First-principles data

Q: What does SevenNet-0 (machine-learned potential) give for intermetallic MgIn$_{3}$ (Cmmm, no. 65) (remark: doubtful: it relaxed to a cell whose proportions differ from the given one's by over 8%)?
A: The atomic volume is 26 Å³ per atom.

Q: What does LDA give for anatase HfO$_{2}$ (I4$_{1}$/amd, no. 141)?
A: The formation energy per atom is -3.8 eV per atom.
As measured, HfO2 (phase not stated) has a formation enthalpy of -1140 kJ/mol (298 K).

Q: What does PBEsol give for GeN$_{2}$Sn (Ima2, no. 46) (-0.75% equibiaxial strain in (001))?
A: The effective mass of electrons is 0.26 mₑ.

Q: What does PBE give for intermetallic Mn$_{2}$CoNi$_{5}$ (Pmmm, no. 47)?
A: The near-Fermi-level density of states (DOS, window half-width ≈ 0.2 eV) is 1.100 states/eV per atom, the electron spin polarization in an energy window around E$_{F}$ is 19.89 % and the maximum spin magnetic moment on a single atom is 2.847 μ_B.

Task: estimate the PBE result for Cu2ZnHfSe4 (I-42m) (remark: doubtful).
Answer: directionally averaged hole effective mass (harmonic mean) 2.400 mₑ

Q: What does PBEsol give for In2Au2O3Se3 (C2)?
A: The Se-site bond length averaged over the 2 nearest neighbours is 2.407 angstrom.

Task: estimate the LDA result for BaCeNaO$_{6}$Sb (F-43m, no. 216) (remark: doubtful: it includes the strain energy of another functional's geometry).
Answer: formation energy per atom -2.7 eV per atom

Q: What does r2SCAN give for WC-type NTa (+2.4% strain applied along the [0001] axis)?
A: The atomic volume is 11 Å³ per atom.
Experiment gives unstrained NTa (P-6m2) a volume of 10.78 Å³/atom (diffraction).

Task: estimate the LAK result for intermetallic Co$_{2}$NiCu$_{2}$ (R3m, no. 160).
Answer: net magnetic moment μ 0.9 μB per atom

Q: What does HSE06@PBE give for aluminum gallium nitride (Al$_{3}$GaN$_{4}$) (Pm-3m, no. 221) (under 4 GPa pressure)?
A: The theoretical band gap is 3.3 eV.
In experiments on Al0.75Ga0.25N (alloy, wurtzite, P63mc), the band gap is 5.25 eV (film, 300 K, deep-UV photoluminescence).

Q: What does r2SCAN give for TiZr3O8 (Pmmm)?
A: The formation energy per atom is -3.5 eV per atom.

Q: What does PBE+D3(BJ) give for GeSnSe4 (P-3m1)?
A: The atomic volume is 24 Å³ per atom.

Task: estimate the PBE+U result for rubidium potassium manganese oxide (Rb$_{2}$K$_{4}$Mn$_{2}$O$_{5}$) (P4$_{2}$/mnm, no. 136).
Answer: net magnetic moment μ 0.0 μB per atom

Task: estimate the PBE result for eta2-AlCu (+3% strain applied along the [001] axis).
Answer: atomic volume 14 Å³ per atom
As measured, unstrained AlCu (C2/m) has a volume of 14.03 Å³/atom (diffraction).

Q: What does PBEsol give for cubic O$_{3}$SrZr (Pm-3m, no. 221)?
A: The compression modulus is 165 GPa.
In the lab, O3SrZr (Pnma) shows a bulk modulus of 157 GPa (powder, quoted from McKnight et al. and Knight and Bull).

Q: What does HSEsol give for wurtzite AlSb?
A: The theoretical lowest direct bandgap is 1.643 eV.
Measurements on AlSb (F-43m) find a smallest direct gap of 2.3 eV (300 K).

Q: What does PBE give for a freestanding sheet of palladium tantalum niobium telluride (PdTaNbTe$_{6}$)?
A: The electron work function is 4.7 eV.

Q: What does r2SCAN give for As$_{3}$Ga$_{2}$In$_{4}$P$_{3}$ (Cm, no. 8)?
A: The minimum distance from P to its nearest neighbors is 2.363 angstrom and the longest P–X distance (X = first-shell neighbor) is 2.586 angstrom.

Task: estimate the PBEsol result for lanthanum copper sulfide (LaCuS$_{2}$) (P2$_{1}$/c, no. 14) (under 4 GPa pressure).
Answer: atomic volume 19 Å³ per atom
When LaCuS2 (P21/c) at ambient pressure is measured, the volume is 20.70 Å³/atom (diffraction).

Q: What does PET-OMat-S (machine-learned potential) give for Cu2MgSnSe4 (I-42m)?
A: The atomic volume is 25 Å³ per atom.

Task: estimate the PBEsol result for iron nickel carbide (Fe$_{3}$Ni$_{3}$C$_{2}$) (C2, no. 5).
Answer: unit-cell edge length a 7.806 angstrom, lattice parameter b 4.571 angstrom, c-axis lattice parameter 4.306 angstrom, ρ 7.948 g cm⁻³, average nearest-neighbor distance 1.877 angstrom and ∠(a, c) of the conventional cell 90.33 °

Task: estimate the HSE06 result for Ge$_{2}$O$_{6}$TiZr (R3m, no. 160).
Answer: theoretical band gap 3.5 eV

Q: What does r2SCAN give for C$_{3}$GeO$_{8}$ (C2, no. 5) (+4.5% (001) biaxial strain, out-of-plane dimension fixed)?
A: The effective mass of electrons is 0.89 mₑ.

Task: estimate the LDA result for ZnAg3 (Cmmm).
Answer: atomic volume 15 Å³ per atom

Task: estimate the SevenNet-l3i5 (machine-learned potential) result for intermetallic Cu$_{6}$ZnBi (Pmm2, no. 25) (-1% equibiaxial strain in (010)).
Answer: atomic volume 14 Å³ per atom

Task: estimate the PET-OMat-S+D3(BJ) (machine-learned potential) result for AgAuF4 (I4/mcm) (+1% biaxial strain in the (001) plane).
Answer: strain energy E$_{s}$ 0.503 meV atom⁻¹ and mean biaxial stress (tension positive) 0.498 GPa

Q: What does PET-OMat-S+D3(BJ) (machine-learned potential) give for aluminum hydride (AlH$_{3}$) (R-3c, no. 167)?
A: The G$_{H}$ is 44.28 GPa, the Young's modulus E in the Hill approximation is 89.91 GPa, the elastic stiffness constant C$_{11}$ is 76.39 GPa, the elastic stiffness constant C$_{12}$ is -17.15 GPa, the elastic stiffness constant C$_{13}$ is 17.69 GPa and the elastic stiffness constant C$_{33}$ is 112.6 GPa.

Q: What does HSE06@PBE give for cadmium tin oxide (CdSnO$_{3}$) (C2/m, no. 12) (+0.8% equibiaxial strain in (100))?
A: The theoretical band gap is 2.2 eV.
When unstrained CdSnO3 (Pnma) is measured, the band gap is 3.0 eV (powder).

Q: What does r2SCAN give for barium zirconium titanium oxide (Ba$_{2}$ZrTiO$_{6}$) (P4/mmm, no. 123) (+3% strain applied along the [110] axis)?
A: The directionally averaged hole effective mass (harmonic mean) is 1.339 mₑ, the strain energy E$_{s}$ is 9.518 meV atom⁻¹ and the uniaxial stress (tension positive) is 7.580 GPa.

Task: estimate the PBEsol result for SnPtS4 (P-3m1) (remark: doubtful: it includes the strain energy of another functional's geometry).
Answer: formation energy per atom -0.4 eV per atom

Task: estimate the PBEsol result for Ba3SrSi8 (Cmmm).
Answer: unit-cell edge length a 8.329 angstrom, lattice parameter b 9.813 angstrom, c-axis lattice parameter 7.025 angstrom, ρ 4.189 g cm⁻³, average nearest-neighbor distance 2.703 angstrom and minimum distance from Sr to its nearest neighbors 3.348 angstrom

Task: estimate the PBE result for CeAgCuGe2 (I-4m2) (+1% biaxial strain in the (001) plane, other dimensions held).
Answer: average nearest-neighbor distance 2.681 angstrom, minimum distance from Ge to its nearest neighbors 2.485 angstrom and longest Ge–X distance (X = first-shell neighbor) 2.578 angstrom